DFT results

[DFT-r2SCAN] orthorhombic Zr4PtZn in #65: mean density of states in a window of roughly ±0.2 eV centred on E_F = 0.692 states/eV per atom
[WC] YInGa2N4 in I-4, -3.6% biaxial strain in the (001) plane: computed minimum direct energy gap = 1.637 eV
[optPBE-vdW] trigonal Al2Tl2SSe3 in #156, biaxial ε_∥ = -3%, (0001) plane: volume per atom = 23 Å^3/atom
[MACE-MPA-0 (machine-learned potential)] trigonal Hf6N2O in #162: formation enthalpy = -1.5 eV atom⁻¹
[DFT-PBEsol] MgNiO2 in I41/amd, +2% biaxial strain in the (001) plane (remark: not the ground state): minimum optical phonon frequency ω_min at the Γ point (imaginary modes negative) = 178.9 cm⁻¹
[mBEEF] rhombohedral CdPSe3 in #148 (remark: doubtful: it includes the strain energy of another functional's geometry): formation enthalpy = -0.3 eV atom⁻¹
[DFT-HSE06] zinc-blende mercuric sulfide, +1% uniaxial deformation along [001], cell otherwise fixed: computed electronic band gap = 0.4 eV; vs measured: HgS (F-43m): optical gap = 0.54 eV (film, absorption edge from transmission and reflection)
[DFT-r2SCAN] trigonal BaMg2PAs in #156: volume per atom = 26 Å^3/atom
[r2SCAN+D3(BJ)] β-AuSe in C2/m, +1.5% uniaxial strain along [001], other dimensions held: average nearest-neighbour interatomic distance = 2.448 Å, minimum distance from Se to its nearest neighbors = 2.431 Å, longest Se bond length in the first coordination shell = 2.499 Å
[rev-vdW-DF2] GeH3Cl in Cmc21, at 4.5 GPa (remark: without LO-TO splitting): top zone-centre optical mode = 2179 cm⁻¹
[rev-vdW-DF2] trigonal SnInAsSe in #156: minimum optical phonon frequency ω_min at the Γ point (imaginary modes negative) = 38.47 cm⁻¹
[DFT-r2SCAN] trigonal Cd4Mg2STe5 in #156: harmonic average of the effective mass of holes over crystal directions = 0.322 m₀